Simulation summary

monoclinic VPtTe4 (space group P2/m) (uniaxially strained by -2.4% along [100]) was studied in PBE+D3(BJ), where its magnetic moment equals 0.3 μB/atom. Within rSCAN, NaNSe2 (space group Imm2) (remark: doubtful: it includes the strain energy of another functional's geometry) is found to have a formation energy of 0.2 eV/atom. rhombohedral In2NSe (space group R-3m) was studied in PET-OMat-S (machine-learned potential), where its formation energy equals 0.1 eV/atom. Within DFT-PBE, trigonal IrRhCo2 (space group P3m1) is found to have a calculated band gap of 0.0 eV. Within DFT-PBEsol, orthorhombic CoNi (space group Imma) is found to have a magnetic moment of 1.1 μB/atom. When CoNi (Fm-3m) is measured, the saturation moment per atom is 1.2 μB (extrapolated to 0 K and infinite field, magnetic induction). Within DFT-PBEsol, hexagonal CaHgOS (space group P6_3mc) is found to have an elastic Debye temperature of 226.6 K. Within DFT-PBEsol, B20 MnSi (space group P2_13) (-1.6% equibiaxial strain in (001)) is found to have a calculated band gap of 0.0 eV. When unstrained MnSi (P213) is measured, the band gap is 0 eV (a metal, no gap). monoclinic PtPdSi2 (space group P2_1) was studied in DFT-r2SCAN, where its calculated band gap equals 0.0 eV. rock salt AgCl (space group Fm-3m) (applied [110]–[001] shear of +3.38%) was studied in GFN1-xTB (tight binding), where its calculated smallest direct gap equals 3.132 eV. Experimentally, unstrained AgCl (Fm-3m) has a smallest direct gap of 5.1 eV (roughly, at an unstated temperature, from the absorption edge). rhombohedral Al2CS (space group R3m) (-1.2% equibiaxial strain in (0001)) was studied in PBE+D3 (remark: doubtful), where its hole mass (harmonic mean over directions) equals 0.492 m_e. hexagonal Lu2GaScO6 (space group P-6m2) (uniaxially strained by +1.5% along [1-100]) was studied in PET-MAD-S 1.6 (machine-learned potential), where its volume equals 13 Å³/atom. Within DFT-PBE, Pb3Si3N8 (space group P-6) is found to have a volume of 14 Å³/atom. Within PBE+D3(BJ), rhombohedral BiSbSeTe2 (space group R3m) (uniaxially strained by +2.4% along [0001]) is found to have a lattice constant a of 4.218 Å, a lattice constant c of 30.09 Å, a density of 7.142 g/cm³, a mean distance to the nearest neighbour of 3.017 Å, a shortest distance from Bi to its first shell of neighbours of 3.043 Å and a longest distance from Bi to its first shell of neighbours of 3.073 Å. RuCoAl2 (space group P4/mmm) (on the lattice of RuRhAl2) was studied in vdW-DF-cx, where its magnetic moment equals 0.0 μB/atom. Within DFT-PBEsol, trigonal MgHg3Zn2S6 (space group P3m1) (uniaxially strained by -2.25% along [0001]) is found to have a volume of 23 Å³/atom. Within DFT-r2SCAN, cubic ordered Mg0.75Zn0.25O (space group Pm-3m) is found to have an energy relative to the R-3m structure of -3.09 meV/atom. Within vdW-DF-cx, TlGaSb2 (space group P-4m2) is found to have a bulk modulus of 39 GPa. rhombohedral Sn5C3Ge2 (space group R3m) (under an applied pressure of 2.5 GPa) was studied in DFT-PBEsol, where its volume equals 19 Å³/atom. Within SevenNet-0 (machine-learned potential), La2PbSnO6 (space group R-3) is found to have a bulk modulus of 81 GPa. orthorhombic HfNbO4 (space group Pmn2_1) was studied in vdW-DF2, where its density of states within about 0.4 eV of the Fermi level equals 0.500 states/eV per atom. Within DFT-r2SCAN, half-Heusler HfPdSn (space group F-43m) is found to have a bulk modulus of 136 GPa. tetragonal ordered Hf1.5Zr0.5CN (space group I4/mmm) (-2.25% equibiaxial strain in (001)) was studied in DFT-r2SCAN, where its strain normal to the (001) plane equals 0.966 %. Within DFT-PBEsol, cubic perovskite BaPbO3 is found to have a longitudinal speed of sound in a polycrystal of 4.928 km/s, a transverse speed of sound in a polycrystal of 2.820 km/s and an elastic Debye temperature of 372.3 K. Experimentally, BaPbO3 (phase not stated) has a Debye temperature of 166 K (oxygen-deficient, n-type). Within PBE0@PBE, cubic BaZrO3 (space group Pm-3m) (+2.4% strain along [111], no Poisson relaxation) is found to have a calculated band gap of 5.7 eV. Experimentally, unstrained BaZrO3 (cubic perovskite, Pm-3m) has a band gap of 5.3 eV.